{"compound": "monoclinic Pb₂SnHgTe₄", "space_group": "No. 10", "method": "MS2", "density of states within about 0.2 eV of the Fermi level [states/eV per atom]": 0.254}
{"compound": "tetragonal Fe₂AlS₂", "space_group": "No. 139", "method": "MS-PBEl", "volume [Å³ per atom]": 16}
{"compound": "tetragonal NbAs", "space_group": "No. 109", "method": "r2SCAN", "volume [Å³ per atom]": 18, "experimental value": "volume = 17.39 Å³/atom (diffraction)"}
{"compound": "trigonal RbCoBiCl₆", "space_group": "No. 149", "system": "in the ferromagnetic phase", "method": "PBEsol", "largest spin moment on one atom [μB]": 2.436}
{"compound": "Hf2CoCu3Al2", "space_group": "P3m1", "system": "-0.8% uniaxial strain along [11-20]", "method": "PBEsol", "volume [Å³ per atom]": 15}
{"compound": "tetragonal MgBeSi₂P₄", "space_group": "No. 82", "method": "PBEsol", "remark": "without LO-TO splitting", "top optical phonon [cm⁻¹]": 524}
{"compound": "Mo2Pd2GeSi", "space_group": "Pmc21", "method": "AM05", "remark": "doubtful: it includes the strain energy of another functional's geometry", "energy of formation [eV per atom]": -0.3}
{"compound": "trigonal Ga₃AlPAs₃", "space_group": "No. 156", "system": "(101̄0) in-plane biaxial strain of +2%, no out-of-plane cell relaxation", "method": "SCAN+rVV10", "mean electron mass [electron masses]": 0.06}
{"compound": "tetragonal CaPb₂Te₃", "space_group": "No. 139", "method": "HSE06", "calculated band gap [eV]": 1.6}
{"compound": "cubic Y₃ScS₄", "space_group": "No. 221", "method": "SevenNet-l3i5 (machine-learned potential)", "volume [Å³ per atom]": 20}
{"compound": "TiNbN2", "space_group": "P4/mmm", "system": "-1.6% biaxial strain in the (001) plane", "method": "PBEsol", "volume [Å³ per atom]": 10}
{"compound": "tetragonal EuPtGe₃", "space_group": "No. 107", "system": "constrained to the EuCoGe₃ lattice", "method": "rSCAN", "largest spin moment on one atom [μB]": 6.451}
{"compound": "tetragonal Pb₄MgSe₂Te₃", "space_group": "No. 107", "method": "PET-OMat-S (machine-learned potential)", "energy of formation [eV per atom]": -0.5}
{"compound": "tetragonal Zr₅Cu₂In", "space_group": "No. 139", "system": "constrained to the Zr₅Cu₂Al lattice", "method": "SCAN+rVV10", "density of states within about 0.2 eV of the Fermi level [states/eV per atom]": 0.807}
{"compound": "L12 Fe3Ga", "space_group": "Pm-3m", "system": "-2.25% uniaxial strain along [111]", "method": "PBEsol", "orbital moment of the most magnetic element [μB]": 0.058, "energy relative to the unstrained cell [meV/atom]": 6.494, "uniaxial stress, positive in tension [GPa]": -7.688}
{"compound": "cubic ScPt₂Cd", "space_group": "No. 225", "method": "TM", "volume [Å³ per atom]": 17}
{"compound": "orthorhombic BaCdCu₄O₆", "space_group": "No. 25", "method": "rMS-RPBEl", "remark": "doubtful: it includes the strain energy of another functional's geometry", "energy of formation [eV per atom]": -0.8}
{"compound": "TiFePtZn", "space_group": "F-43m", "method": "OFR2", "remark": "doubtful: it includes the strain energy of another functional's geometry", "energy of formation [eV per atom]": -0.5}
{"compound": "Si3TeO8", "space_group": "C2", "method": "MACE-MPA-0 (machine-learned potential)", "shear modulus (Hill average) [GPa]": 32.78, "Young's modulus (Hill average) [GPa]": 66.94, "Poisson's ratio (Hill average)": 0.021, "longitudinal speed of sound in a polycrystal [km/s]": 4.694, "transverse speed of sound in a polycrystal [km/s]": 3.284, "elastic Debye temperature [K]": 426.1}
{"compound": "PtS2", "space_group": "R-3m", "system": "at 2 GPa", "method": "HSE06+D3", "change in volume [%]": -5.482}
{"compound": "rhombohedral TaS₂", "space_group": "No. 166", "system": "under an applied pressure of 2 GPa", "method": "HSE06+D3(BJ)", "calculated band gap [eV]": 0.0}
{"compound": "tetragonal Ba₄Hf₃SnO₁₂", "space_group": "No. 123", "method": "r2SCAN", "density [g/cm³]": 8.068, "mean distance to the nearest neighbour [Å]": 2.245, "lattice constant a [Å]": 4.161, "lattice constant c [Å]": 16.59, "mean distance from the Sn site to its 4 nearest neighbours [Å]": 2.069}
{"compound": "orthorhombic CO₂", "space_group": "No. 60", "method": "SCAN+rVV10", "volume [Å³ per atom]": 13, "experimental value": "CO2 (Pa-3): volume = 14.82 Å³/atom (150 K, diffraction)"}
{"compound": "trigonal Na₂LiTiCl₆", "space_group": "No. 164", "method": "r2SCAN", "volume [Å³ per atom]": 26}